First-principles data

Zr3MoC4 (C2/m, #12) by GGA-PBEsol → formation energy -0.70 eV/atom
Ga4P3As (Amm2) by r²SCAN (remark: doubtful: it includes the strain energy of another functional's geometry) → formation energy -0.50 eV/atom
scacchite (MnCl2), atomically thin sheet, 1L nanosheet by LDA (remark: not the ground state; doubtful: it includes the strain energy of another functional's geometry) → formation energy -0.99 eV/atom
Sb4SSe2Te3 (Cm, #8), atomically thin sheet, 1L nanosheet by PBE+D3(BJ) → formation energy -0.15 eV/atom
Na3CuO2 (R-3c, #167) by GGA-PBE → formation energy -1.08 eV/atom
SnGeBi4Se8, atomically thin sheet by GGA-PBEsol → formation energy -0.32 eV/atom
Zn3CdS3Se (Cm, #8) by GGA-PBEsol → formation energy -0.71 eV/atom
MgSiP2 (Pna21) by LDA (remark: doubtful: it includes the strain energy of another functional's geometry) → formation energy -0.41 eV/atom
Ta3Hf3Ti2Si8 (Pmm2, #25) by GGA-PBE → formation energy -0.38 eV/atom
MnCrIr6Si8 (R3, #146) by GGA-PBEsol → formation energy -0.55 eV/atom
In4Te2SeS (Cm, #8) by LDA (remark: doubtful: it includes the strain energy of another functional's geometry) → formation energy -0.37 eV/atom
PbZrSn2O8 (Cmm2, #35) by GGA-PBE (remark: doubtful: it includes the strain energy of another functional's geometry) → formation energy -1.74 eV/atom
In3Ga3Sb2As4 (Cm, #8) by optB88-vdW (remark: doubtful: it includes the strain energy of another functional's geometry) → formation energy -0.17 eV/atom
BiTeI (P3m1) by r²SCAN+rVV10 → formation energy -0.54 eV/atom [experiment: formation enthalpy = -82.58 kJ/mol (298 K, EMF data of Aliev and Babanly 2008)]
In2Al5AsSb3P3 (Cm, #8) by r²SCAN → formation energy -0.41 eV/atom
MoSeTe (P21/m, #11), atomically thin sheet, 1L nanosheet by PBE+D3(BJ) → formation energy -0.33 eV/atom
WOSe (P-6m2, #187) by LDA → formation energy -1.21 eV/atom
InAlTe3 (R-3, #148) by GGA-PBEsol → formation energy -0.28 eV/atom
Mg8S6TeSe (Pm, #6) by GGA-PBE (remark: doubtful: it includes the strain energy of another functional's geometry) → formation energy -1.26 eV/atom
CsLi2Cl3 (Cmcm) by MACE-MPA-0+D3(BJ) (machine-learned potential) → formation energy -2.08 eV/atom
ordered AlP0.5Sb0.5 (Pmm2, #25) by GGA-PBEsol → formation energy -0.29 eV/atom
MoN (P63/mmc) by GGA-PBE → formation energy -0.39 eV/atom [experiment: MoN (phase not stated): formation enthalpy = -17 kcal/mol, or -0.369 eV/atom]
SnGe2Si5 (Cm) by MACE-MPA-0 (machine-learned potential) → formation energy 0.07 eV/atom
ordered In0.5Ga0.5S (R3m, #160) by GGA-PBEsol (remark: doubtful: it includes the strain energy of another functional's geometry) → formation energy -0.56 eV/atom